MnAl (P4/mmm): theory against experiment

Lattice constant a: calculated: PBEsol 2.73 Å | lab: 2.77 Å (τ, tetragonally distorted CsCl type); 2.773 Å (powder, synchrotron X-ray diffraction)
Lattice constant c: calculated: PBEsol 3.417 Å | lab: 3.54 Å (τ, tetragonally distorted CsCl type); 3.608 Å (powder, synchrotron X-ray diffraction)